Formula; Space group; Case; experiment; Theory; Remark; Result
GeSSe; P3m1, no. 156; -; -; DFT (LDA); -; bulk modulus 44 GPa
ordered Ba0.5Ca0.5Zr0.5Ti0.5O3; F-43m, no. 216; in the unit cell of BaPbZrTiO6; -; hybrid DFT (HSE06); -; calculated smallest direct gap 3.855 eV
ZrHfO4; R-3m; -; -; DFT-PBEsol; -; "shear modulus (Hill average) 115.9 GPa; Young's modulus (Hill average) 303.2 GPa; elastic constant C11 410.5 GPa; elastic constant C12 163.1 GPa; elastic constant C13 216.1 GPa"
BiIn2Au2; P3m1, no. 156; -; -; DFT-PBEsol; -; density of states within about 0.2 eV of the Fermi level 0.375 states/eV per atom
ordered Mg0.5Zn0.5S0.5Se0.5; R3m, no. 160; -; -; DFT-PBEsol; -; formation energy -0.93 eV/atom
ScCuO2; P-6m2, no. 187; external pressure of 2.5 GPa; -; DFT-PBEsol; -; change in volume -1.645 %
AlNdGe; I41md, no. 109; -; a = 4.231, c = 14.636 Å (tetragonal LaPtSi type, 173 K, single crystal x-ray diffraction); DFT-PBE; -; "density 5.898 g/cm³; mean distance to the nearest neighbour 2.727 Å; lattice constant a 4.313 Å; lattice constant c 14.76 Å; mean distance from the Nd site to its 12 nearest neighbours 3.283 Å"
NbBiBa2O6; Pmm2, no. 25; -; NbBiBa2O6 (double perovskite, R-3): band gap 2.8 eV (film, 300 K, UV-vis-NIR absorption); DFT-PBE; -; calculated band gap 1.27 eV
RbSbRu2O6; P4/mmm, no. 123; -; -; optB86b-vdW; -; density of states within about 0.2 eV of the Fermi level 0.463 states/eV per atom
TaHfC2; P4/mmm, no. 123; -; -; TPSS; -; "density of states within about 0.2 eV of the Fermi level 0.268 states/eV per atom; mean Fermi velocity 8.068 10⁵ m/s"
ordered Sn0.75Ge0.25O2; Cmmm, no. 65; -; -; WC; doubtful: it includes the strain energy of another functional's geometry; energy relative to the Immm order -4.853 meV/atom
rutile VO2; P42/mnm; +1% biaxial strain in the (001) plane; -; DFT-PBEsol; -; strain normal to the (001) plane -0.712 %